compound; space group; case; theory; remark; result; measured
β-Ga2O3; C2/m; (100) surface, 18.2 Å film; PBE+D4; -; ionization potential 7.1 eV; -
hexagonal diamond Si; P63/mmc; (11-20) surface, 9.6 Å film, hydrogen-capped; HSE06@PBE; -; calculated band gap 1.9 eV; bulk Si (4H, P63/mmc): optical gap 1.2 eV (single crystal)
ordered AlTe0.5Se0.5; #160; -; PBE+D3(BJ); -; volume 27 Å³ per atom; -
3C-SiC; F-43m; (110) surface, 9.3 Å film, hydrogen-capped; LDA; -; ionization potential 5.3 eV; -
Ga5AlSb3P3; Cm; -; PBE+D3(BJ); doubtful: it includes the strain energy of another functional's geometry; energy of formation -0.2 eV per atom; -
WV; #65; -; SevenNet-0 (machine-learned potential); -; energy of formation -0.2 eV per atom; -
alpha-germanium selenide; -; atomically thin sheet, 3 monolayers; r2SCAN; -; electron affinity 3.6 eV; GeSe (Pnma): electron affinity 4.27 eV (ionisation energy less the band gap)
ordered W0.5Mo0.5Si2; #65; -; PBE; -; volume 14 Å³ per atom; -
Hf2CN; #12; -; PBEsol; doubtful: it includes the strain energy of another functional's geometry; energy of formation -1.6 eV per atom; -
V3NbTa2N6; #157; -; vdW-DF-cx; -; calculated band gap 0.0 eV; -
WSeTe; -; Sb substitutional on W in a sheet, substituted fraction x = 1/12; PW91; doubtful; work function 4.9 eV; -
titanium monoselenide; -; (100)-oriented film, about 10 Å thick, with sulfur in place of the outermost selenium; PBEsol; -; density of states within about 0.2 eV of the Fermi level 0.806 states/eV per atom; -
WZrC; #156; (11-20)-oriented surface, 6.2 Å thick layer; PBEsol; -; density of states within about 0.2 eV of the Fermi level 0.640 states/eV per atom; -
B2NP; #160; -; GLLB-SC; -; calculated smallest direct gap 1.454 eV; -
KSb; #14; (010)-oriented surface, 10.6 Å thick layer; HSE06@PBE; doubtful: the step to a band edge, which was taken from another method's bands, may not hold here; electron affinity 3.2 eV; -
WMoS4; R3m; As substituting for S (site 3 of 4), 1 in 16; PBE+D3(BJ); -; "lattice constant a 3.172 Å; lattice constant c 35.40 Å; mean distance from the doped site to its 3 nearest neighbours 2.525 Å; change in volume per atom -0.802 %"; -
AlIn4N2Sb3; #8; Te substitutional on Sb (next to 4 In), substituted fraction x = 1/9; PBE; -; "lattice constant a 7.193 Å; lattice constant b 4.154 Å; lattice constant c 17.88 Å; mean distance from the doped site to its 4 nearest neighbours 2.893 Å; change in volume per atom 0.821 %"; -
AlInCu2O4; #12; -; SevenNet-0 (machine-learned potential); -; "shear modulus (Hill average) 46.89 GPa; Young's modulus (Hill average) 126.5 GPa; Poisson's ratio (Hill average) 0.349"; -
SnRh2; #62; Ga substitutional on Sn, substituted fraction x = 1/8; MACE-MPA-0 (machine-learned potential); -; substitution energy -0.1 eV; -
potassium phosphide; #194; -; PBE; -; energy of formation -0.2 eV per atom; -
GeSi5; P3m1; neutral Ge vacancy, 24-atom cell, Ge-rich; WC; doubtful: it includes the strain energy of another functional's geometry; defect formation energy 3.3 eV; -
AgCu2Sn; Cmcm; neutral Ag-on-Cu antisite, 32-atom cell; PBEsol; -; "mean outward shift of the defect site's first shell of neighbours 0.040 Å; largest shift of a host atom 0.083 Å"; -
indium(I) iodide; #63; (001)-oriented surface, 7.0 Å thick layer; r2SCAN; -; ionization potential 5.5 eV; -
VW2Si6; Fmmm; (001) surface, 13.6 Å film; RPBE; -; density of states within about 0.2 eV of the Fermi level 0.556 states/eV per atom; -
Co4MoV; #12; -; PBE+D2; -; net moment 0.5 μB per atom; -
magnesium titanate; #12; P substitutional on O (3-fold site), substituted fraction x = 1/18; RPBE; -; "net spin moment of the cell 1 μB; largest spin moment on one atom 0.243 μB"; -
Sn2GeSi; R3m; -; PBE; -; density of states within about 0.4 eV of the Fermi level 0.199 states/eV per atom; -
carbon; -; atomically thin sheet; PBE; -; work function 4.2 eV; -
Al2TiScO6; #146; -; optB86b-vdW; doubtful: it includes the strain energy of another functional's geometry; energy of formation -3.3 eV per atom; -
R8 germanium; -; (10-10)-oriented surface, 9.3 Å thick hydrogen-passivated film; PBEsol; -; "distance between the film's outermost nuclei other than H 9.617 Å; shortest distance between two atoms other than H 2.430 Å"; -
MoW6Ta; #166; neutral Mo-on-W antisite (next to 3 Mo, 1 Ta and 4 W), 32 atoms per supercell, pure elements as reference; SCAN; doubtful: it includes the strain energy of another functional's geometry; defect formation energy 0.0 eV; -
In2Te2S; #8; (010)-oriented surface, 4.3 Å thick layer; PBE; -; electron affinity 3.8 eV; -